According to r²SCANh, AlGaO3 in Pna2_1, #33 has a calculated direct band gap of 5.17 eV, a density of 5.09 g/cm^3 and an energy above the convex hull of competing phases of 21 meV atom⁻¹. In experiments on AlGaO3 (alloy, R-3c), the band gap is 6.45 eV (film, XPS energy-loss onset).
At the r²SCAN+rVV10 level, B3O6Sb in C2, #5 (nonmagnetic calculation) shows a calculated direct band gap of 4.88 eV.
According to HSE06, Cs3Ba2Mg3I13 in P63/m has a calculated direct band gap of 4.74 eV.
At the r2SCAN level, AlInO5Sr2 in Ima2, #46 shows a calculated direct band gap of 2.54 eV.
According to HSE06, AgMg2AlSe4 in I-42m has a calculated direct band gap of 2.95 eV.
At the r2SCAN level, Cu3VO6 in P-1 shows a calculated direct band gap of 0.46 eV.
At the r²SCAN+rVV10 level, Al5BiP4 in Cc, #9 shows a calculated direct band gap of 2.07 eV.
At the r²SCAN+rVV10 level, F8InNb in P2_1, #4 shows a calculated direct band gap of 5.69 eV.
According to HSE06, O4OsSc in P2_1/c, #14 has a calculated direct band gap of 2.23 eV.
At the HSE06 level, Br2Cd in Pa-3, #205 shows a calculated direct band gap of 2.37 eV. As measured, Br2Cd (R-3m) has a band gap of 4.47 eV.
At the HSE06 level, Al2BeInN5Si in P1, #1 shows a calculated direct band gap of 4.61 eV, a density of 4.44 g/cm^3 and an energy above the convex hull of competing phases of 78 meV atom⁻¹.
According to HSE06, MgPo in P6_3mc, #186 has a calculated direct band gap of 1.85 eV.
At the r2SCAN level, BiCu3Fe4O12 in R-3 shows a calculated direct band gap of 0.14 eV and a calculated Eg^SOC of 0.14 eV.
According to r2SCAN, NdO6Sc2Y in Pmn2_1, #31 (remark: 4f levels left out) has a calculated direct band gap of 5.00 eV.
At the HSE06 level, BeSe in P6_3/mmc, #194 shows a calculated direct band gap of 3.27 eV. Measurements on BeSe (zincblende, F-43m) find a smallest direct gap of 5.5 eV (direct gap at zone centre).
At the r²SCAN+U level, FeO6RuTc in C2, #5 shows a calculated direct band gap of 0.42 eV.